Computed values

Formula & Symmetry & System & Functional & Volume [Å³ per atom] & measured \\
\hline
Mn$_{2}$SiWO$_{7}$ & No. 8 & - & PBEsol & 13 & - \\
TaVN$_{2}$ & No. 174 & biaxially strained by +1% in the (0001) plane & PET-OMAD-S (machine-learned potential) & 10 & - \\
MnFe$_{2}$ & No. 164 & - & PBEsol & 11 & - \\
GaAl$_{2}$N$_{3}$ & No. 21 & - & r2SCAN & 11 & - \\
SrMg2N2 & P4mm & -0.5% uniaxial strain along [100] & PBEsol & 16 & - \\
TiCo$_{2}$Al & No. 123 & biaxially strained by -1% in the (001) plane & SevenNet-l3i5 (machine-learned potential) & 12 & - \\
Mg$_{3}$Mn$_{6}$Ge$_{5}$ & No. 176 & - & PBE & 16 & - \\
Pd & Fm-3m & - & PBEsol & 15 & volume 14.75 Å³/atom (diffraction) \\